Computed values

iron diboride (FeB2) (space group Pnma, no. 62), at 15 GPa by r2SCAN meta-GGA → V/N 6.8 Å^3/atom; vs lab value: FeB2 (P6/mmm) at ambient pressure: volume = 8.12 Å³/atom (diffraction)
Mg2MnHf3Ir6 (space group Immm) by BEEF-vdW → density of states within about 0.4 eV of the Fermi energy 0.325 states/eV per atom, spin polarization around the Fermi energy 4.81 %, maximum local spin moment 3.919 μB
GaPOS3 (space group P1, no. 1) by MACE-MPA-0 (machine-learned potential) → Hill shear modulus 13.68 GPa, Hill-averaged Young's modulus 33.46 GPa, ν_VRH 0.223, longitudinal acoustic velocity (polycrystalline average) 3.781 km/s, S-wave velocity of the polycrystalline material 2.257 km/s, Debye temperature ΘD from the average sound velocity 265.6 K
Rb2SiH6 (space group Fm-3m, no. 225) by DFT-LDA → B0 24 GPa
lutetium(III) selenide (Lu2Se3) (space group P-3m1, no. 164) by r2SCAN meta-GGA → relative energy vs. the R-3c polymorph 49.68 meV per atom
Cs2RhF5 (space group P4/mmm) by HSEsol → Debye temperature ΘD from the average sound velocity 219.7 K
hafnium zirconium platinum selenide (HfZrPtSe6) (space group P3m1, no. 156), +2.25% shear strain between [11-20] and [1-100] by r²SCAN+D3(BJ) → E_strain 1.981 meV per atom, shear stress component 1.171 GPa
SiSn (space group P-6m2, no. 187), +1.6% biaxial strain in the (0001) plane by WC → calculated Eg 0.00 eV
indium gallium aluminum arsenide (In3GaAl2As6) (space group P3m1, no. 156) by r2SCAN meta-GGA (remark: without LO-TO splitting) → highest-frequency Γ mode without LO–TO splitting 368 cm⁻¹
calcium copper phosphide (CaCu4P2) (space group R-3m, no. 166) by HSE12 → density of states within about 0.2 eV of the Fermi energy 0.065 states/eV per atom
NaGaGeO4 (space group I-4, no. 82) by revTPSS → calculated Eg 3.61 eV
intermetallic Ba2Ag (space group I4/mmm, no. 139) by BLYP (remark: doubtful: it relaxed to a cell whose proportions differ from the given one's by over 8%) → density of states within about 0.2 eV of the Fermi energy 0.945 states/eV per atom, mean magnitude of the group velocity on the Fermi surface 4.048 10⁵ m/s, Hill shear modulus 9.51 GPa, Hill-averaged Young's modulus 24.97 GPa, elastic constant C11 36.89 GPa, elastic constant C12 15.45 GPa